Simulation summary

| crystal | space group | theory | magnetic moment [μB/atom] | measured |
|---|---|---|---|---|
| MnCoB2 | P21/m | SCAN | 0.57 | Co0.5Mn0.5B (alloy, Pnma): saturation moment per atom = 0.4245 μB (VSM) |